DFT results

With PBEsol, we obtain for Ir2Zn3 [P-3m1] a frequency of the lowest Γ-point optical mode (negative values denote imaginary frequencies) of 92.99 cm-1.

With HISS, we obtain for Sc<sub>4</sub>Pd<sub>3</sub>PtZn<sub>2</sub> [Cm, No. 8] a calculated VBM–CBM gap of 0.00 eV.

With HSE06+D3(BJ), we obtain for InSbS3 [Cmc21] a calculated VBM–CBM gap of 1.03 eV.

Calculations on Mo3W5 [C2] with PBEsol yield a V/N of 15.6 A^3/atom.

With PBEsol, we obtain for BaCa<sub>2</sub>O<sub>3</sub> [Immm, No. 71] a Debye temperature from elastic constants of 447.2 K.

Calculations on Ag2HgGeS2Se2 [Fmm2] with HSE06 yield a V/N of 25.0 A^3/atom.

With SOGGA11, we obtain for zinc-blende SnGe a V/N of 28.7 A^3/atom.

With rVV10, we obtain for Sr4AgAs [P2/m] an electronic DOS in a window of about ±0.2 eV centered on the Fermi energy of 0.665 states/eV per atom, an isotropic shear modulus μ (Hill approximation) of 6.94 GPa, an E<sub>VRH</sub> of 18.45 GPa, a Voigt-Reuss-Hill Poisson ratio ν<sub>VRH</sub> of 0.328, a v<sub>L</sub> (polycrystal) of 2.781 km s⁻¹ and a polycrystalline shear wave velocity of 1.406 km s⁻¹.

With r2SCAN, we obtain for Hf<sub>2</sub>N<sub>2</sub>O [I4/mmm, No. 139] (remark: doubtful) a phonon thermal conductivity perpendicular to the c-axis at 300 K of 32.13 W/m·K.

With PBEsol, we obtain for ZrHf<sub>2</sub>Ru<sub>3</sub> [P4/mmm, No. 123] (using the ZrTi<sub>2</sub>Ru<sub>3</sub> cell parameters) a ρ<sub>ab</sub> (phonon-limited, 300 K) of 4.481 micro-ohm cm, a phonon resistivity ρ<sub>ph</sub> parallel to c at T = 300 K of 5.061 micro-ohm cm, an electron-phonon coupling strength λ of 0.154 and an electron MFP at 300 K of 39.35 nm.

With rVV10, we obtain for iodine monochloride (ICl) [P2<sub>1</sub>/c, No. 14] a V/N of 33.3 A^3/atom. Experiment gives ICl (P21/c) a volume of 35.72 Å³/atom (diffraction).

Calculations on MgZn<sub>3</sub>SeS<sub>2</sub>Te [Amm2, No. 38] with r2SCAN yield a hole effective mass (harmonic mean over directions) of 0.322 mₑ, a highest Γ-point phonon frequency of the simulation cell of 312.0 cm-1 and an energy relative to the composition-weighted average of MgZn<sub>3</sub>Se<sub>3</sub>Te and MgZn<sub>3</sub>S<sub>3</sub>Te in their Amm2 forms of 10.56 meV atom⁻¹.

With PBEsol, we obtain for Cs<sub>2</sub>KRbSe<sub>2</sub> [P-4m2, No. 115] a hole effective mass (harmonic mean over directions) of 2.001 mₑ, an isotropic shear modulus μ (Hill approximation) of 5.44 GPa, an E<sub>VRH</sub> of 14.54 GPa, a single-crystal elastic constant C11 of 21.74 GPa and a single-crystal elastic constant C12 of 13.05 GPa.

Calculations on Au2CaSiS4 [Pmn21] with PET-MAD-S 1.6 (machine-learned potential) yield a V/N of 23.3 A^3/atom.

Calculations on In5Al2As7 [R3m] with PBEsol (remark: without LO-TO splitting) yield a highest Γ-point phonon frequency of 357 cm-1.

With PET-OMat-S (machine-learned potential), we obtain for Y2TiNbGe2 [P-4m2] (remark: without LO-TO splitting) a highest Γ-point phonon frequency of 258 cm-1.

With r2SCAN, we obtain for Ba<sub>4</sub>Pd<sub>4</sub>Te<sub>3</sub>Se [Imm2, No. 44] ((010)-plane biaxial strain: +2%) a maximum first-shell bond length around tellurium of 2.785 Å and a relative change in the (010) interplanar spacing of -1.519 %.

Calculations on IrAg<sub>7</sub> [Fm-3m, No. 225] ((001)-plane biaxial strain: +1.5%) with PBEsol (remark: without LO-TO splitting) yield a highest Γ-point phonon frequency of 192 cm-1.

Calculations on In<sub>2</sub>Ga<sub>2</sub>Al<sub>3</sub>As<sub>7</sub> [R3m, No. 160] with r²SCAN+D3(BJ) yield an effective mass of electrons of 0.08 mₑ.

Calculations on Sc3In2Al [P4/mmm] with MACE-MPA-0 (machine-learned potential) yield a frequency of the lowest Γ-point optical mode (negative values denote imaginary frequencies) of 66.61 cm-1.

Calculations on CdZn<sub>4</sub>Se<sub>4</sub>Te [R3m, No. 160] ((11-20)-plane biaxial strain: +0.8%) with SevenNet-l3i5 (machine-learned potential) yield an E<sub>strain</sub> of 0.896 meV atom⁻¹ and a mean in-plane stress σ<sub>∥</sub> (positive = tensile) of 0.692 GPa.

With PBEsol, we obtain for MgCdSn2P4 [I-4] a V/N of 24.9 A^3/atom.

Calculations on B<sub>5</sub>PAs<sub>3</sub>Sb [R3m, No. 160] with vdW-DF3-opt2 yield a calculated lowest direct band-gap energy E<sub>dir</sub> of 1.458 eV.

Calculations on KAgSiF<sub>6</sub> [P312, No. 149] with r2SCAN (remark: without LO-TO splitting) yield a highest Γ-point phonon frequency of 705 cm-1.

Calculations on GaAlSTeSe [P1, No. 1] with PBEsol yield a static dielectric constant of 10.8.

Calculations on D022 TaAl3 [I4/mmm] (+0.75% shear strain between [100] and [001]) with HSE06 (remark: without LO-TO splitting) yield a highest Γ-point phonon frequency of 364 cm-1.

With PBEsol, we obtain for NbRhAl<sub>2</sub> [P4/mmm, No. 123] a single-crystal elastic constant C13 of 137.8 GPa, a single-crystal elastic constant C33 of 228.7 GPa, a single-crystal elastic constant C44 of 127.2 GPa, a Voigt-Reuss-Hill Poisson ratio ν<sub>VRH</sub> of 0.286, a v<sub>L</sub> (polycrystal) of 6.469 km s⁻¹ and a polycrystalline shear wave velocity of 3.540 km s⁻¹.

Calculations on TiPd<sub>2</sub> [I4/mmm, No. 139] (uniaxially strained by -2% along [001]) with MEAM (force field) yield a frequency of the lowest Γ-point optical mode (negative values denote imaginary frequencies) of 166.4 cm-1.

With r2SCAN, we obtain for Y<sub>6</sub>MoO<sub>12</sub> [R-3, No. 148] (uniaxially strained by -3% along [11-20]) a V/N of 13.3 A^3/atom.

Calculations on NaBaP [P4/nmm] with PET-OMat-S (machine-learned potential) yield a single-crystal elastic constant C44 of 17.74 GPa, a Voigt-Reuss-Hill Poisson ratio ν<sub>VRH</sub> of 0.252, a v<sub>L</sub> (polycrystal) of 3.949 km s⁻¹, a polycrystalline shear wave velocity of 2.273 km s⁻¹ and a Debye temperature from elastic constants of 244.8 K.

With PBEsol, we obtain for tristrontium aluminate (Sr<sub>3</sub>Al<sub>2</sub>O<sub>6</sub>) [I4/mmm, No. 139] a Debye temperature from elastic constants of 550.2 K.

Calculations on GaAl<sub>3</sub>N<sub>3</sub>As [P3m1, No. 156] with PET-OMAD-S (machine-learned potential) yield a frequency of the lowest Γ-point optical mode (negative values denote imaginary frequencies) of 82.54 cm-1.